crystal	symmetry	system	method	calculated min. direct gap [eV]	experiment
Li4PH	I41/a, tetragonal	-	MS2	1.995	-
α-quartz BeF2	P3121, trigonal	(0001)-oriented surface, 8.7 Å film	HSE06@PBE	9.455	-
r-BN	R3m	sheet, 4 layers	PBE0@PBE	6.379	BN (hexagonal (layered), P63/mmc): smallest direct gap = 6.42 eV (film, 300 K, photocurrent excitation spectroscopy)
GeSiO4	Cmmm	(100) surface, 12.1 Å film	HSE06@PBE	4.800	-
theta-Al2O3	-	(100)-oriented surface, 11.6 Å film	HSE06+D3(BJ)	6.107	bulk Al2O3 (α, R-3c): band gap = 8.8 eV (300 K)
NaAgClBr	R3m, rhombohedral	-	HSE06	3.706	-
AlGa2As3	P3m1, trigonal	(11-20)-oriented surface, 4.0 Å film	PBEsol	1.761	-
Zr2Rh2BiSb	R3m	(11-20) surface, 4.5 Å film	PBE	0.420	-
MgPbSeTe	R3m, rhombohedral	(11-20)-oriented surface, 4.3 Å film	HSE06@PBE	2.866	-
Ga2AlN3	P3m1, trigonal	(11-20)-oriented surface, 6.3 Å film	LDA	2.041	Ga2AlN3 (alloy, P63mc): band gap = 4.09 eV (film, photoluminescence peak)
SnGeO4	Cmmm, orthorhombic	(010)-oriented surface, 6.6 Å film	HSE06@PBE	2.890	-
rock-salt YN	Fm-3m	(001) surface, 12.3 Å film	r²SCAN	0.630	bulk YN (Fm-3m): smallest direct gap = 1.45 eV (powder, optical absorption edge)
InAl3N4	P3m1, trigonal	-	PBEsol	1.378	-
beta-cristobalite SiO2	I-42d	(110) surface, 8.9 Å film	PBE	3.639	bulk SiO2 (P42/mnm): optical gap = 8.75 eV (single crystal, 290 K, optical absorption threshold)
Mg3Zn2O5	I4/mmm, tetragonal	(110)-oriented surface, 8.6 Å film	PBE	2.413	-
orthorhombic PdS2	-	two-dimensional crystal, 4 layers	optB88-vdW	0.842	-
Ga3PAs2	P3m1, trigonal	(11-20)-oriented surface, 9.9 Å film	PBEsol	1.203	-
WSSe	P-3m1	sheet, 1 layer	PBE	1.820	WSSe (alloy, P63/mmc): optical gap = 1.77 eV (1 layer, micro-photoluminescence peak)
GaAlO3	R3c, rhombohedral	-	HSE06@PBE	5.763	GaAlO3 (alloy, R-3c): band gap = 6.45 eV (film, XPS energy-loss onset)
rhombohedral Bi2Se3	R-3m, rhombohedral	two-dimensional crystal, 2 layers	HSE06	0.941	Bi2Se3 (tetradymite-type layered, R-3m): optical gap = 0.63 eV (few layers, film, 3 layers, optical absorption)
CsI3	Pnma, orthorhombic	-	PBE	1.969	band gap = 1.79 eV (single crystal)
NaInSe2	R-3m, rhombohedral	(11-20)-oriented surface, 7.9 Å film	HSE06@PBE	2.646	-
CuNbO3	R-3c, rhombohedral	(11-20)-oriented surface, 5.1 Å film	PBE	1.785	bulk CuNbO3 (C2/m): smallest direct gap = 2.09 eV (powder, diffuse reflectance)
wurtzite MgO	P63mc, hexagonal	(10-10)-oriented surface, 5.7 Å film	r²SCAN	3.651	bulk MgO (magnesia, Fm-3m): band gap = 7.8 eV